Simulation summary

| Formula | Space group | Case | measured | Functional | Result |
|---|---|---|---|---|---|
| ReAlSi | I4mm | - | - | r2SCAN, quasi-harmonic to first order | mean linear thermal expansion coefficient at room temperature from r2SCAN 6.4 ×10⁻⁶ K⁻¹; mean α_L (r²SCAN, 300–1000 K) 7.1 ×10⁻⁶ K⁻¹; r2SCAN-calculated mean Grüneisen constant at room temperature 1.62; α_V B_T (300 K, r²SCAN) 4.20 MPa/K |
| Li2AgBr2Cl | P-3m1 | - | - | r2SCAN | E_f -1.40 eV atom⁻¹ |
| cubic TiTaRu2 | Fm-3m | - | - | PBEsol | ρ(300 K) for 8 nm × 8 nm wire 53.3 uOhm cm |
| orthorhombic CsHgScSe3 | Cmcm | - | - | r2SCAN | volume per atom 30.0 A^3/atom |
| Na3AlF6 | Fm-3m | - | Na3AlF6 (II): formation enthalpy -3309.5 kJ/mol | r2SCAN+rVV10 | E_f -3.36 eV atom⁻¹ |
| cubic LiPdIn2 | Fm-3m | - | - | r2SCAN | ρ_ph(300 K) along the best-conducting direction (r2SCAN) 9.59 uOhm cm |
| BeGa2O4 | Fd-3m | - | - | r2SCAN, with polar phonons by Feynman's polaron | electron large-polaron effective mass 0.451 m₀ |
| NaZnAs | Pnma | - | - | r2SCAN+rVV10 | largest principal effective mass of holes 0.91 m₀; energy separation to the next band at the valence band maximum 0.03 eV; minimum energy separation to the next conduction band for states near the CBM 0.15 eV; minimum energy spacing between the highest and second-highest valence bands near the band edge 0.00 eV; average effective mass of the heavier carrier 0.70 m₀ |
| orthorhombic aluminum oxybromide | Pmmn | - | - | QSGW | theoretical band gap E_g 7.78 eV |
| cubic Ti4C3N | Pm-3m | - | - | r2SCAN | ρ_ph(300 K) along the best-conducting direction (r2SCAN) 15.19 uOhm cm; resistivity anisotropy ρ_max/ρ_min (r2SCAN) 1; electrical resistivity due to phonon scattering at 77 K, calculated with Ziman's formula and the r2SCAN functional 0.70 uOhm cm; phonon-limited TCR at room temperature 0.51 % per K; τ_Drude (300 K, r2SCAN) 13.9 fs; intraband plasma energy at the r2SCAN level 4.82 eV |
| orthorhombic LiCaAg | Pnma | - | - | r2SCAN, from the optical spectrum | intraband plasma energy ħω_p 4.36 eV |
| Na2BaSnS4 | I-42d | - | band gap 3.27 eV (powder) | HSE06 | theoretical band gap E_g 2.87 eV |
| orthorhombic AcPt | Pnma | - | - | PBEsol, Reuss's bound at 300 K | PBEsol Reuss bulk modulus K_R at room temperature 82 GPa |
| Hg2CdSbF6 | P-31m | - | - | r2SCAN+rVV10, for the best-conducting or the mean polarisation | interband onset energy (interband ε₂ = 1, best-conducting or average polarisation) 0.79 eV; E_pl of the lowest plasmon mode (best-conducting or average polarization) 4.56 eV |
| tetragonal zinc selenate | I-4 | - | - | r2SCAN | highest zone-centre vibrational wavenumber excluding the longitudinal-optical (LO) shift 866 1/cm; strongest Raman mode frequency 866 1/cm; Raman efficiency of the most intense line above 50 cm⁻¹ 251.8 10⁻⁹ per cm and steradian; differential Raman cross-section per unit volume summed over all non-LO lines above 50 cm⁻¹ 438.5 10⁻⁹ per cm and steradian; area of the strongest Raman peak normalized to the total area above 50 cm⁻¹ (LO phonons omitted) 57 % |
| ZnRh2O4 | Fd-3m | - | band gap 2.2 eV (spinel, approximate value) | GW (G0W0@r2SCAN) | theoretical band gap E_g 2.34 eV |
| trigonal cesium bismuth bromide | - | temperature: 300, bands: hse06, carriers: holes, doping: 19 | - | phonons at Γ and the response to a field (r2SCAN+rVV10) | static dielectric constant used in AMSET 9.5; effective PO phonon energy ħω_PO 14 meV |
| trigonal antimony sulfoiodide | P3m1 | gap: own, wavelength: 589, thickness: 500 | SbSI (phase not stated): refractive index 3.63 (single crystal, at 633 nm, middle principal value) | r2SCAN+D4 | theoretical blueshift of the optical absorption onset from the electronic band gap 0.01 eV; theoretical Kane energy at the minimum direct band gap 1.91 eV; variation of the optical absorption onset with polarisation 0.00 eV; α(589 nm) 23.88 per μm; maximum theoretical power conversion efficiency (PCE) of a solar absorber layer 500 nm thick 27.9 %; refractive index at a wavelength of 589 nm 4.13 |
| Pb3O2(CO3) | Pnma | - | - | r2SCAN+rVV10 | mass density 7.99 g/cm³; ΔE vs. competing phases 11 meV atom⁻¹; cohesive energy 4.89 eV atom⁻¹ |
| orthorhombic K2CrAs | Cmcm | - | - | r2SCAN+rVV10 | largest local moment 3.72 μ_B; saturation magnetization 0.00 T; ferromagnetic stabilization energy relative to the lowest competing magnetic order -143 meV per magnetic atom |
| monoclinic bismuth niobate | C2/c | - | - | r2SCAN+D4 | E_f -2.34 eV atom⁻¹ |
| 2H-molybdenum disulfide | - | - | electronic permittivity 15.2 (2H, in the basal plane, infrared reflectivity) | r2SCAN | high-frequency relative permittivity 11.72 |
| hexagonal Lu5Ge3 | P63/mcm | - | - | r2SCAN, from the Fermi surface | ⟨ħω_p⟩ 2.01 eV |
| PtSe2 | Fd-3m | - | - | r2SCAN | magnetic moment per atom 0.00 Bohr magnetons per atom |